Calculated properties

r2SCAN+rVV10 predicts that VMoSe₄ (P-6m2) has an average DOS within approximately ±0.4 eV of the Fermi level of 0.157 states/eV per atom, a spin polarization P close to the Fermi level of -23.05 % and a largest single-site spin moment (m_max) of 1.083 μB.
DFT (r2SCAN) gives CdZn4S5 (R3m) an electron band mass of 0.20 mₑ.
rev-vdW-DF2 gives a sheet of ReAg2Cl6 (R-3) (2 layers) a conduction band minimum below the vacuum level of 5.68 eV.
DFT (LDA) predicts that a nanosheet of MoSeTe (P2₁/m) (2L) has an average DOS within approximately ±0.2 eV of the Fermi level of 0.332 states/eV per atom.
MACE-MPA-0 (machine-learned potential) gives Nb₂TaHf₃N₆ (P3m1) a modulus of rigidity (Hill average) of 168.9 GPa, a Hill Young's modulus EH of 429.9 GPa, a C11 of 559.3 GPa, a C12 of 194.7 GPa, a C13 of 200.7 GPa and a C33 of 526.7 GPa.
DFT (PBE) gives a neutral Li vacancy (next to 4 Ge and 4 Li) in Li2AuGe (F-43m) (32-atom cell) an average DOS within approximately ±0.4 eV of the Fermi level of 0.272 states/eV per atom.
DFT (PBE) gives a (11-20) slab of ZrHfCN (R3m) (thickness t = 6.5 Å) (remark: doubtful: it includes the strain energy of another functional's geometry) a surface formation energy of 3.13 J/m2.
PBE+D3(BJ) predicts that a sheet of Tl2O (R-3m) (4 layers) (remark: doubtful) has a harmonic mean of the directional hole effective masses of 2.758 mₑ.
DFT (r2SCAN) predicts that AlRuW (P-62m) has an average DOS within approximately ±0.4 eV of the Fermi level of 0.662 states/eV per atom.
hybrid DFT (HSE06) gives BP (R-3m) a calculated band gap Eg of 1.46 eV. Experiment gives BP (zinc blende, F-43m) a band gap of 2.0 eV.
rev-vdW-DF2 predicts that a sheet of MoO3-II (P21/m) (2 layers) has an average distance from each atom to its closest neighbor of 1.769 Å, a vertical distance between the top and bottom atoms of 13.49 Å and an average layer spacing d_avg of 7.184 Å.
DFT (LDA) gives Mg substituting for Ga in GaN (Cmc21) (under -1.2% of biaxial strain in the (11-20) plane, 1 in 16) (remark: doubtful) a total spin moment per cell of 0.245 μB and a largest single-site spin moment (m_max) of 0.027 μB.
DFT (PBE) gives beta-gallium oxide a calculated band gap Eg of 2.55 eV. As measured, it has a band gap of 4.8 eV.
DFT (r2SCAN) gives a (0001) slab of ordered W₀.₂₅Mo₀.₇₅ (R-3m) (thickness t = 4.6 Å) an electron work function of 3.89 eV.
PW91 gives a neutral Nb-on-K antisite in K3B2Nb3O12 (P-62m) (40-atom cell) a calculated largest eigenvalue gap in the neighborhood of the Fermi level of 2.494 eV and a calculated energy gap between occupied and unoccupied states of 0.000 eV.
DFT (PBEsol) gives As substituting for S in spinel CdAl2S4 (Fd-3m) (6.25% As) a calculated largest eigenvalue gap in the neighborhood of the Fermi level of 1.474 eV and a calculated energy gap between occupied and unoccupied states of 0.000 eV. When undoped CdAl2S4 (I-4) is measured, the band gap is 3.82 eV (single crystal, 295 K, transmittance and reflectance).
DFT (PBE) predicts that Ge substituting for P in BaAl2P2 (P63/mmc) (25% Ge) has an average DOS within approximately ±0.4 eV of the Fermi level of 0.289 states/eV per atom.
PBE0@PBE gives a sheet of WSTe a calculated band gap Eg of 2.35 eV.
DFT (PBE) predicts that InNbTiC (P-6m2) has a cell parameter a of 3.143 Å, a unit cell dimension c of 14.48 Å, a volumetric mass density of 7.173 g/cc, an average distance from each atom to its closest neighbor of 2.373 Å and a shortest interatomic distance of 2.119 Å.
DFT (PBEsol) gives Ge substituting for Al (site 2 of 4) in Ru5Cu2Al7 (P4/mmm) (14.3% Ge) an average DOS within approximately ±0.4 eV of the Fermi level of 0.439 states/eV per atom.
PBE+D4 predicts that K5Sr2Sb3 (I4/mmm) has an electron band mass of 0.16 mₑ.
DFT (PBEsol) predicts that a (100) slab of GaInSTe (Pmn2₁) (thickness t = 6.1 Å) has a conduction band minimum below the vacuum level of 4.81 eV.
SevenNet-0 (machine-learned potential) gives a (11-20) slab of Al₂InBSb₄ (R3m) (thickness t = 6.3 Å) a surface formation energy of 0.19 J/m2.
r2SCAN+rVV10 predicts that TiNi₂Zn₂SiO₈ (Imm2) (remark: doubtful) has an electron band mass of 2.71 mₑ.
DFT (r2SCAN) gives InAl₂Sc₃N₆ (Cm) a heat of formation of -1.46 eV atom⁻¹.
DFT (PBE) gives the (11-20) surface of nickeline (NiAs) (P63/mmc) (3.6 Å film) a surface formation energy of 0.54 J/m2.
DFT (PBE) gives a (010) slab of SnGe₂STe₂ (Cm) (thickness t = 4.2 Å) a conduction band minimum below the vacuum level of 3.83 eV.
DFT (PBEsol) predicts that W-site Bi in ordered TaW₀.₅Mo₀.₅ (C2/m) (12.5% Bi doping) has an average DOS within approximately ±0.4 eV of the Fermi level of 0.716 states/eV per atom.
DFT (PBEsol) gives the (001) surface of AgCuSn (I4/mmm) (6.4 Å film) (remark: doubtful: it includes the strain energy of another functional's geometry) a surface formation energy of 0.63 J/m2.
DFT (PBE) predicts that a (110) slab of rock-salt indium nitride (Fm-3m) (thickness t = 8.2 Å) has an average DOS within approximately ±0.2 eV of the Fermi level of 0.286 states/eV per atom.
rev-vdW-DF2 gives a nanosheet of SnHfS₃Se (remark: doubtful) an electron work function of 6.42 eV.
DFT (LDA) gives Ag₂InSb (Pmm2) an average DOS within approximately ±0.4 eV of the Fermi level of 0.360 states/eV per atom and a highest Γ-point phonon frequency of the simulation cell of 141.4 1/cm.